Simulation summary

r2SCAN predicts that SnPb4CGe4 in R3m has a DOS near EF (about ±0.2 eV) of 0.192 states/eV per atom. LDA gives ScZnAlO4 in R3m, #160 (-0.75% isotropic strain within the (0001) plane) an E(ε) − E(0) of 1.408 meV/atom and an average of the two in-plane principal stresses (tension taken as positive) of -2.599 GPa. PET-OMAD-S (machine-learned potential) gives HfTi3O8 in Cm (-2% biaxial strain in the (100) plane) (remark: doubtful) a cell volume per atom of 12 Å3/atom. RPBE predicts that Pb2FeNbO6 in P4/mmm, #123 (remark: doubtful) has an enthalpy of formation of -1.5 eV/atom. PBEsol gives Sb2WO6 in Aea2, #41 (+3% isotropic strain within the (010) plane) a longest Sb–neighbour distance in the first coordination sphere of 2.575 Å and a lattice strain perpendicular to the (010) planes of -4.009 %. r2SCAN predicts that Sn2SbAuSe5 in P3m1, #156 has a DOS near EF (about ±0.2 eV) of 0.420 states/eV per atom. rev-vdW-DF2 gives MoSn2S2Se4 in P-3m1, #164 (3 GPa) a cell volume per atom of 22 Å3/atom. GW (G0W0@LDA) gives marcasite-type ruthenium diphosphide in Pnnm, #58 (remark: doubtful: the step to a band edge, which was taken from another method's bands, may not hold here) a calculated E_gap of 0.6 eV. In experiments on RuP2 (Pnnm), the band gap is 1.0 eV (powder, 300 K, handbook value). RPBE gives rock salt titanium nitride an enthalpy of formation of -1.8 eV/atom. Experimentally, it has a formation enthalpy of -336 kJ/mol, or -1.74 eV/atom (NaCl type, 298 K). PBE predicts that CoAg in P-6m2 (no spin) (remark: doubtful) has a DOS near EF (about ±0.4 eV) of 2.063 states/eV per atom. rev-vdW-DF2 predicts that CsKSnCl6 in F-43m, #216 (-1.6% strain applied along the [001] axis) has an E(ε) − E(0) of 0.354 meV/atom and an applied uniaxial stress (σ > 0 for tension) of -0.238 GPa. PBE predicts that In2GaAs3 in C2221 (on the lattice of In2GaSb3) has a calculated E_gap of 0.0 eV. SevenNet-0 (machine-learned potential) predicts that In2ScAlO6 in P-6m2, #187 has an incompressibility of 169 GPa. PBE+D3(BJ) predicts that Cd2AsPTe6 in P31m, #157 has an enthalpy of formation of 0.0 eV/atom. LDA predicts that ordered Hf0.5Ti0.5SiO4 in I-4m2, #119 (+2.4% biaxial (001) strain at constant perpendicular cell length) has a calculated minimum direct energy gap of 2.272 eV. PBEsol predicts that Zr2N2O in I4/mmm, #139 (3 GPa) has a volumetric strain of -1.857 %.